We ran r2SCAN+rVV10 on intermetallic HfScCu in #123 and found that its volume is 18.7 Å³ per atom. When ordered Sn$_{0.0625}$Ge$_{0.75}$Si$_{0.1875}$ in #156 is calculated with PBEsol, the lowest optical phonon at the zone centre (negative if imaginary) is 31.41 cm⁻¹. When ordered Hf$_{0.8}$Ti$_{0.2}$S$_{1.2}$Se$_{0.8}$ in #156 is calculated with r2SCAN+D3(BJ)-ATM (remark: doubtful), the mean electron effective mass is 1.12 electron masses. We ran PBEsol on Ba$_{2}$LaNbO$_{6}$ (barium lanthanum niobium oxide) in #148 ((0001) plane strained biaxially by +1.6%) and found that its lowest optical phonon at the zone centre (negative if imaginary) is 65.40 cm⁻¹, its mean electronic relative permittivity is 4.939, its long-wavelength refractive index (mean over directions) is 2.222 and its birefringence (extraordinary less ordinary index) is -0.029. We ran PBEsol on YIrP$_{2}$ (yttrium iridium phosphide) in #119 (remark: without LO-TO splitting) and found that its highest zone-center phonon frequency is 386 cm⁻¹. When PuCl3 in P63/m (+4.5% biaxial strain in the (0001) plane) is calculated with PBEsol, the net magnetic moment is 1.25 μB per atom. We ran rVV10 on Sr3Ca3Pt3Ag2Au in C2 (-1.2% biaxial strain in the (100) plane) and found that its density of states within about 0.4 eV of the Fermi level is 0.412 states/eV per atom. We ran PBEsol on intermetallic Y$_{2}$PtAg in #225 and found that its formation energy is -0.77 eV per atom. We ran PET-MAD-S 1.6 (machine-learned potential) on SrO2 in Cmcm (+0.75% uniaxial strain along [001]) (remark: doubtful: it relaxed to a cell whose proportions differ from the given one's by over 8%) and found that its energy relative to the unstrained cell is 0.498 meV/atom and its uniaxial stress, positive in tension is 1.208 GPa. We ran LDA on YCuSe$_{2}$ (yttrium copper selenide) in #12 and found that its calculated band gap is 0.85 eV. We ran mBEEF on ordered Zr$_{3}$In$_{0.5}$Ga$_{0.5}$ in #200 and found that its volume is 21.4 Å³ per atom. We ran HSEsol on ordered Ge$_{0.7}$Si$_{0.3}$ in #160 and found that its calculated band gap is 0.94 eV. When NaLi$_{3}$ZrSe$_{4}$ (sodium lithium zirconium selenide) in #215 is calculated with r2SCAN0, the calculated band gap is 4.62 eV. When intermetallic TiAl$_{5}$ in #8 is calculated with r²SCAN, the resistivity at 300 K is 13.2 μΩ cm. We ran MACE-MPA-0 (machine-learned potential) on Li$_{2}$HgSnSeTe$_{3}$ in #8 (remark: without LO-TO splitting) and found that its highest zone-center phonon frequency is 325 cm⁻¹. When CaCdZn$_{2}$S$_{4}$ (calcium cadmium zinc sulfide) in #38 (uniaxial strain ε = +0.75% along [100]) is calculated with PET-MAD-S 1.6 (machine-learned potential), the energy relative to the unstrained cell is 0.244 meV/atom and the uniaxial stress, positive in tension is 0.440 GPa. We ran r²SCAN on intermetallic Mo$_{4}$VRu in #123 and found that its density of states within about 0.2 eV of the Fermi level is 0.864 states/eV per atom, its Drude plasma energy (mean over directions) is 4.425 eV, its Drude plasma energy (in the basal plane) is 4.793 eV, its Drude plasma energy (along c) is 3.575 eV, its resistivity times mean free path, ρλ (mean over directions) is 10.17 10⁻¹⁶ Ω m² and its resistivity times mean free path, ρλ (in the basal plane) is 8.656 10⁻¹⁶ Ω m². When ordered Mg$_{0.4}$Hg$_{0.6}$Se$_{0.6}$Te$_{0.4}$ in #160 ((0001) plane strained biaxially by -3%) is calculated with PET-OMAD-S+D3(BJ) (machine-learned potential), the energy relative to the unstrained cell is 12.12 meV/atom and the mean in-plane stress, positive in tension is -2.180 GPa. When KHgF in P4/nmm is calculated with r²SCAN, the lowest optical phonon at the zone centre (negative if imaginary) is 18.36 cm⁻¹. We ran PET-OMat-S (machine-learned potential) on ferroelectric LiNbO$_{3}$ in #161 ((0001) plane strained biaxially by +1%) and found that its volume is 11.2 Å³ per atom. In experiments on unstrained LiNbO3 (R3c), the volume is 10.61 Å³/atom (293 K, diffraction). When ordered Mg$_{0.2}$Hg$_{0.4}$Zn$_{0.4}$Se in #119 is calculated with r²SCAN (remark: without LO-TO splitting), the highest zone-center phonon frequency is 316 cm⁻¹. We ran r²SCAN on Sr$_{4}$ZrPb$_{3}$O$_{12}$ (strontium zirconium lead oxide) in #2 ((010) plane strained biaxially by +1.6%) and found that its lowest optical phonon at the zone centre (negative if imaginary) is 71.69 cm⁻¹, its mean electronic relative permittivity is 5.157 and its long-wavelength refractive index (mean over directions) is 2.271. We ran r²SCAN on ordered Sn$_{0.625}$Si$_{0.375}$ in #8 and found that its formation energy is 0.14 eV per atom. We ran r²SCAN on CaMgSeS in #38 (-3.6% uniaxial deformation along [010], cell otherwise fixed) and found that its calculated band gap is 3.02 eV. When ordered Ti$_{0.5}$Zr$_{0.5}$SnAs in #99 (in the TiZrSn$_{2}$Sb$_{2}$ lattice) is calculated with HSE06, the calculated band gap is 0.00 eV. When Ru$_{3}$Sb (ruthenium antimonide) in #194 is calculated with MS-B86bl, the volume is 15.0 Å³ per atom. We ran optB86b-vdW on LaTaSi (lanthanum tantalum silicide) in #129 (in the LaZrSi lattice) and found that its calculated band gap is 0.00 eV. We ran r²SCAN on Rb$_{2}$NaInI$_{4}$ (rubidium sodium indium iodide) in #10 ((100) plane strained biaxially by +0.75%) and found that its lowest optical phonon at the zone centre (negative if imaginary) is 23.02 cm⁻¹, its mean electronic relative permittivity is 3.388 and its long-wavelength refractive index (mean over directions) is 1.841. We ran r²SCAN on chalcopyrite CdSiP$_{2}$ ((001) plane strained biaxially by -0.5%) and found that its calculated band gap is 1.66 eV. In the lab, unstrained CdSiP2 (chalcopyrite, I-42d) shows a band gap of 2.2 eV (298 K). We ran HSE06 on V2IrC in R3m (+0.5% uniaxial strain along [11-20]) and found that its volume is 11.2 Å³ per atom. When KGaSi (potassium gallium silicide) in #187 is calculated with PBEsol, the volume is 26.5 Å³ per atom. We ran r2SCAN+SOC on PdIn in P213 and found that its volume is 17.9 Å³ per atom.